Compound; Space group; Case; experimental value; Functional; Remark; Result
orthorhombic copper indium antimonide (Cu3In3Sb2); Pmm2; -; -; MACE-MPA-0 (machine-learned potential); -; formation energy 0.09 eV per atom
AsSbSTe2; -; sheet, +0.8% biaxial strain in its plane; -; RPBE; doubtful; electron affinity 4.79 eV
trigonal Na2PO8Cl; P3; +3% strain along [0001], no Poisson relaxation; -; RPBE; doubtful: it relaxed to a cell whose proportions differ from the given one's by over 8%; "energy relative to the unstrained cell 2.022 meV/atom; uniaxial stress, positive in tension 0.898 GPa"
orthorhombic Cu5NiSn2 intermetallic; Pmm2; uniaxial [010] strain of +1.6%; -; SevenNet-0 (machine-learned potential); -; "energy relative to the unstrained cell 0.807 meV/atom; uniaxial stress, positive in tension 1.113 GPa"
layered hexagonal ScN; -; -; ScN (B1, Fm-3m): density 4.21 g/cm³; PBE; -; "density 3.621 g/cm³; mean distance to the nearest neighbour 2.151 Å; lattice constant a 3.725 Å; lattice constant c 4.500 Å; mean distance from the Sc site to its 4 nearest neighbours 2.176 Å"
vacancy-ordered double perovskite Cs2SnCl6; -; uniaxial [001] strain of +2.4%; unstrained Cs2SnCl6 (Fm-3m): volume 30.77 Å³/atom (diffraction); MACE-MPA-0 (machine-learned potential); -; volume 35.1 Å³ per atom
tetragonal Ca2MnGe2O8; P4bm; -; -; PBE+U; -; net magnetic moment 0.00 μB per atom
B2PN; P-4m2; -; -; r2SCAN; without LO-TO splitting; highest zone-center phonon frequency 921 cm⁻¹
tetragonal CoAlCu2 intermetallic; P4mm; -; -; PBEsol; -; net magnetic moment 0.06 μB per atom
PbSi3C2Ge2; Pmm2; -; -; PET-MAD-S 1.6 (machine-learned potential); without LO-TO splitting; highest zone-center phonon frequency 945 cm⁻¹
monoclinic ordered CoGe0.5Si0.5; P2_1; shear strain of +1.5% between the [001] and [010] directions; -; PBEsol; -; "mean distance to the nearest neighbour 2.319 Å; shortest distance from Si to its first shell of neighbours 2.295 Å; longest distance from Si to its first shell of neighbours 2.822 Å"
hexagonal ordered W0.5Mo0.5Te2; P-6m2; shear strain of +2.4% between the [1-100] and [0001] directions; -; rev-vdW-DF2; -; "energy relative to the unstrained cell 0.947 meV/atom; shear stress 0.490 GPa"
tetragonal NiMn intermetallic; P4/mmm; +1.5% strain along [001], no Poisson relaxation; -; PBEsol; -; "mean distance to the nearest neighbour 2.478 Å; shortest distance from Ni to its first shell of neighbours 2.478 Å; longest distance from Ni to its first shell of neighbours 2.522 Å"
InGa5Te5Se; -; nanosheet, ε_biax = +0.75% in plane; -; RPBE; -; theoretical band gap 1.33 eV
trigonal HfMoCN; P3m1; -; -; MACE-MPA-0 (machine-learned potential); doubtful: it relaxed to a cell whose proportions differ from the given one's by over 8%; bulk modulus 247 GPa
ZrTi6N7; C2/m; -; -; optB88-vdW; -; density of states within about 0.4 eV of the Fermi level 0.421 states/eV per atom
tetragonal CuSiSb2; P4/mmm; -; -; MACE-MPA-0 (machine-learned potential); -; volume 20.5 Å³ per atom
trigonal FeBN2; P-3m1; P = 2 GPa; -; rev-vdW-DF2; -; "lattice constant a 2.607 Å; lattice constant c 12.67 Å; density 4.216 g/cm³; mean distance to the nearest neighbour 1.618 Å; shortest distance from Fe to its first shell of neighbours 1.731 Å; longest distance from Fe to its first shell of neighbours 1.731 Å"
cubic yttrium bismuth aluminum oxide (Y2BiAlO6); Fm-3m; P = 20 GPa; -; PBE; -; volume 12.1 Å³ per atom
orthorhombic TiTaAl2 intermetallic; Pmmm; P = 3 GPa; -; PBE; -; volume 16.2 Å³ per atom
CoSbS; P213; -1.5% uniaxial strain along [001]; unstrained CoSbS (Pmn21): volume 17.15 Å³/atom (diffraction); PBE; -; volume 16.5 Å³ per atom
Eu2BN2F; Pnma; -; -; PBE+U; -; net magnetic moment 2.33 μB per atom
orthorhombic ordered Ta0.5Nb0.5; Cmmm; fixed TaW cell; -; PBE; without LO-TO splitting; highest zone-center phonon frequency 185 cm⁻¹
cubic AlGe2TaO6; Fm-3m; -; -; PBE; doubtful; hole mass (harmonic mean over directions) 1.417 m_e
orthorhombic Ag6GaBi intermetallic; Pmm2; -0.75% equibiaxial strain in (001); -; PBE; doubtful; energy relative to the unstrained cell 0.616 meV/atom
monoclinic tantalum platinum sulfide (TaPt4S10); C2/m; -1% equibiaxial strain in (100); -; GFN1-xTB (tight binding); -; density of states within about 0.4 eV of the Fermi level 0.267 states/eV per atom
rhombohedral ordered AlP0.4As0.6; R3m; -; -; PBEsol; -; formation energy -0.49 eV per atom
Bi2Te3; R-3m; -1.6% biaxial strain in the (0001) plane; "unstrained Bi2Te3 (R-3m): density 7.5 g/cm³ (solid at its melting point); unstrained Bi2Te3 (tetradymite, R-3m): a = 4.383, c = 30.487 Å (298 K)"; PBE+D3(BJ); -; "lattice constant a 4.323 Å; lattice constant c 30.75 Å; density 8.017 g/cm³; mean distance to the nearest neighbour 3.091 Å; shortest distance from Te to its first shell of neighbours 3.057 Å; longest distance from Te to its first shell of neighbours 3.230 Å"
SiS2-type BeBr2; -; +3% strain along [001], no Poisson relaxation; -; revPBE+D3(BJ); -; theoretical band gap 5.52 eV
hexagonal aluminum indium gallium oxide (Al2InGaO6); P-6m2; -; -; BLYP; -; theoretical smallest direct gap 2.176 eV
cubic barium silver antimonide (Ba2AgSb); Fm-3m; (110) in-plane biaxial strain of +1%, no out-of-plane cell relaxation; -; HSE06@PBE; -; theoretical smallest direct gap 0.955 eV
monoclinic ordered WSe0.25S1.75; Cm; -2.4% equibiaxial strain in (100); -; GFN1-xTB (tight binding); -; volume 16.6 Å³ per atom